Calculated properties

formula, symmetry, case, theory, remark, result, experimental value
orthorhombic MoNW, Imma, -, WC, -, DOS within ~0.2 eV of E_F 0.501 states/eV per atom, -
orthorhombic BInN2, Pmm2, -, optB88-vdW, -, electron effective mass m* 0.40 m_0, -
TiNbMo2, Fm-3m, -, PBE, -, V/N 16 A^3/atom, -
rhombohedral ordered PbZr0.5Ti0.5O3, R3m, -, PBE, -, theoretical band gap E_g 2.7 eV, -
monoclinic ordered Cd0.5Zn0.5Se0.5Te0.5, Pm, -, PET-MAD-S 1.6+D3(BJ) (machine-learned potential), -, V/N 28 A^3/atom, -
BaSrTi2O6, Fm-3m, +3% biaxial strain in the (111) plane, rigid-ion Morse (force field), -, V/N 13 A^3/atom, -
ReSSe, -, freestanding sheet, SevenNet-l3i5 (machine-learned potential), -, average two-dimensional elastic modulus E_2D 37.54 N/m, -
InB4P5, R3m, -, rev-vdW-DF2, -, ΔE_f -0.2 eV/atom, -
bcc Si, -, -, LDA, doubtful: it includes the strain energy of another functional's geometry, relative energy vs. the Pm-3m polymorph 158.6 meV atom⁻¹, -
δ3-MoN, -, -1.2% (0001) biaxial strain, PBE, -, V/N 10 A^3/atom, unstrained MoN (P63mc): volume = 10.01 Å³/atom (diffraction)
Li2BaGa2, I4/mmm, -, PBE, without LO-TO splitting, top zone-centre optical mode 294 cm^-1, -
trigonal ordered ZnSe0.25Te0.75, P3m1, -, HSE06+D3(BJ), -, theoretical band gap E_g 1.6 eV, -
tetragonal AsBiGa2, P-4m2, at the lattice parameters of Ga2AsSb, HSE06+D3(BJ), -, theoretical band gap E_g 0.0 eV, -
Cs2SeBr6, Fm-3m, +1.2% uniaxial strain along [111], HSE06@PBE, -, theoretical band gap E_g 2.5 eV, -
M'-O4TaY, P2/c, -1% (100) biaxial strain, AM05, -, V/N 12 A^3/atom, unstrained O4TaY (P2/c): volume = 12.25 Å³/atom (diffraction)
Li2NbOsN6, R-3, -, PBEsol, -, ΔE_f 0.3 eV/atom, -
InGaP2, P3m1, +1.8% shear strain between [1-100] and [11-20], PBEsol, -, energy difference ΔE with respect to the unstrained lattice 0.897 meV atom⁻¹; stress in shear 0.708 GPa, -
orthorhombic CoF4Pd, Cmmm, +1% (001) biaxial strain, PBE, -, DOS within ~0.2 eV of E_F 1.175 states/eV per atom; spin polarisation near the Fermi level -56.40 %; highest spin magnetic moment among all atomic sites 2.588 μ_B; energy difference ΔE with respect to the unstrained lattice 0.538 meV atom⁻¹; ⟨σ_∥⟩ (tension positive) 1.004 GPa, -
trigonal ordered Mg0.5Zn0.5O, P3m1, -, r2SCAN, -, theoretical band gap E_g 3.0 eV, Mg0.5Zn0.5O (alloy): band gap = 4.5 eV (film)
tetragonal BaO3Ti, P4mm, -2% strain applied along the [100] axis, rigid-ion Morse (force field), doubtful, energy difference ΔE with respect to the unstrained lattice 2.254 meV atom⁻¹; longitudinal stress in uniaxial tension (+) or compression (−) -2.867 GPa, -
monoclinic ordered Sn0.5Si0.125Ge0.375, Cm, +1.5% (001) biaxial strain, optB88-vdW, -, DOS within ~0.2 eV of E_F 0.113 states/eV per atom; energy difference ΔE with respect to the unstrained lattice 3.644 meV atom⁻¹; ⟨σ_∥⟩ (tension positive) 1.241 GPa, -
tetragonal O4VW, I-4m2, at the lattice parameters of TiVO4, PBE, -, magnetic moment 0.4 Bohr magnetons per atom, -
MgCd2ZnSe4, R3m, -, PBEsol, -, theoretical lowest direct bandgap 0.891 eV, -
tetragonal NaO2Sc, I41/amd, -, vdW-DF, -, ΔE_f -3.0 eV/atom, -